Formula & Symmetry & Case & measured & Theory & Remark & Result \\
\hline
manganese sulfide MnS & #136 & at p = 5 GPa & MnS (α, Fm-3m) at ambient pressure: ordered moment = 5 μB (for Mn, low temperature, neutron diffraction) & r2SCAN meta-GGA & - & hole mass (harmonic mean over directions) 1.369 m_e; largest spin moment on one atom 3.865 μB \\
Ti₃MoAl₂ intermetallic & #164 & +1.5% strain along the [0001] axis, no transverse cell relaxation & - & EAM (force field) & - & energy relative to the unstrained cell 2.194 meV/atom; uniaxial stress, positive in tension 2.621 GPa \\
cadmium molybdenum nitride CdMoN₂ & #186 & -0.5% [0001] uniaxial strain & - & DFT (PBEsol) & - & volume 11.7 Å³ per atom \\
TeSe₂ & #92 & - & - & PBEsol+D3+SOC & - & theoretical band gap 0.39 eV \\
cubic KNbO₃ & - & at p = 16 GPa & KNbO3 (P4mm) at ambient pressure: volume = 12.98 Å³/atom (diffraction) & WC & - & volume 11.8 Å³ per atom \\
NiCu₅ intermetallic & #65 & at p = 5 GPa & - & DFT-LDA & - & density of states within about 0.2 eV of the Fermi level 0.366 states/eV per atom \\
SrCa₃Ir₂Ag₂N₂ & #69 & - & - & HSE06 hybrid DFT & - & theoretical band gap 0.00 eV \\
hafnium niobium tungsten carbide HfNb₂WC₃ & #160 & - & - & DFT (PBEsol) & - & volume 12.2 Å³ per atom \\
Pb₄CdS₂Se₃ & #160 & - & - & PET-OMat-S (machine-learned potential) & - & bulk modulus 50 GPa \\
FeIr₆Al intermetallic & #123 & moments aligned ↑↑↓ & - & SOGGA & - & net moment 0.10 μB per atom \\
C40 NbSi₂ & - & - & volume = 14.60 Å³/atom (diffraction) & DFT (PBEsol) & - & volume 14.4 Å³ per atom \\
HgGeO₃ & #167 & - & - & TM & doubtful: it includes the strain energy of another functional's geometry & energy of formation -1.16 eV per atom \\
Fe₅Co₂Ni intermetallic & #160 & - & - & PET-OMat-S (machine-learned potential) & without LO-TO splitting & top optical phonon 271 cm⁻¹ \\
C6H14N4O4Te2 & P-1 & at 1 GPa & - & rVV10 & without LO-TO splitting & top optical phonon 3414 cm⁻¹ \\
NaRhF6 & R-3 & - & - & r2SCAN meta-GGA & - & theoretical band gap 0.00 eV \\
CoPtNi₂Al₄ intermetallic & #107 & - & - & PET-OMat-S (machine-learned potential) & - & shear modulus (Hill average) 51.85 GPa; Young's modulus (Hill average) 140.7 GPa; elastic constant C11 270.0 GPa; elastic constant C12 65.59 GPa; elastic constant C13 154.5 GPa; elastic constant C33 180.9 GPa \\
yttrium cobalt manganese oxide Y₂CoMnO₆ & #148 & - & - & HSEsol & - & net moment 0.40 μB per atom \\
Pt₃S₂Se₂Te₂ & #156 & +3% [112̄0] uniaxial strain & - & rev-vdW-DF2 & - & density of states within about 0.2 eV of the Fermi level 0.339 states/eV per atom; energy relative to the unstrained cell 6.757 meV/atom; uniaxial stress, positive in tension 3.489 GPa \\
Mg₃La₃NiPd₂ intermetallic & #189 & (101̄0) in-plane biaxial strain of -1% & - & DFT (PBEsol) & - & volume 22.4 Å³ per atom \\
Ga5Al2Sb7 & I-4m2 & -1.2% uniaxial strain along [001] & - & HSE06 hybrid DFT & - & theoretical smallest direct gap 1.009 eV; energy relative to the unstrained cell 0.923 meV/atom; uniaxial stress, positive in tension -0.756 GPa \\
cubic perovskite PbSnO₃ & - & - & PbSnO3 (Fd-3m): band gap = 2.8 eV (powder, UV-vis diffuse reflectance) & HSE06 hybrid DFT & - & theoretical band gap 3.11 eV \\
iron telluride Fe₂Te₃ & #148 & - & - & DFT (PBEsol) & without LO-TO splitting & top optical phonon 244 cm⁻¹ \\
ordered AuCd₀.₅Zn₀.₅ & #123 & initial space group Cmmm & - & SCAN & doubtful: it includes the strain energy of another functional's geometry & energy relative to the P4/mmm structure 50.85 meV/atom \\
RuAuP & F-43m & - & - & RPA@r²SCAN & - & energy of formation 0.15 eV per atom \\
Fe₃CoPt₄ intermetallic & #123 & - & - & SevenNet-l3i5 (machine-learned potential) & - & volume 13.8 Å³ per atom \\
TiS₂Br₂ & #12 & - & - & HSE06+D3 & - & mean distance from the Ti site to its 8 nearest neighbours 2.556 Å \\
Fe₃Ni₂ intermetallic & #123 & - & - & PBEsol+DMFT & - & largest lasting moment of a d shell in the paramagnet 2.032 μB; largest instantaneous moment of a d shell 2.482 μB \\
niobium sulfide NbS & #194 & initial structure: wurtzite & - & r2SCAN meta-GGA & - & density 5.518 g/cm³; mean distance to the nearest neighbour 2.403 Å; lattice constant a 4.163 Å; lattice constant c 5.011 Å; shortest distance from Nb to another atom 2.403 Å \\
C₆H₅FN₂S₂ & #14 & - & - & r²SCAN+D3(BJ) & doubtful & hole mass (harmonic mean over directions) 3.504 m_e \\
rock-salt HfN & #225 & +2.4% strain along the [111] axis, no transverse cell relaxation & unstrained HfN (Fm-3m): band gap = 0 eV (a metal, no gap) & WC & - & theoretical band gap 0.00 eV \\
zirconium platinum selenide ZrPt₂Se₆ & #12 & (001)-plane biaxial strain: +2.4%, cell clamped out of plane & - & HSE06+D3 & - & theoretical band gap 1.07 eV \\
calcium cobalt nickel silicide CaCoNiSi₂ & #131 & - & - & v2-sregTM & - & density of states within about 0.2 eV of the Fermi level 0.714 states/eV per atom \\